Computed values

Compound  Symmetry  System  Functional  Result  lab value
CaIn₂Si₂  #99  -  DFT (r2SCAN)  volume 27.9 Å³/atom  -
Ga₂PAs  #156  -  DFT (r2SCAN)  theoretical band gap 1.12 eV  Ga2PAs (alloy, F-43m): band gap 2.0 eV (300 K)
rhombohedral molybdenum disulfide  -  under biaxial strain of +1% in the (0001) plane  PET-MAD-S 1.6+D3(BJ) (machine-learned potential)  volume 18.1 Å³/atom  unstrained MoS2 (R3m): volume 17.73 Å³/atom (diffraction)
HfNbTi₂O₈  #35  -  SevenNet-0 (machine-learned potential)  bulk modulus 200 GPa  -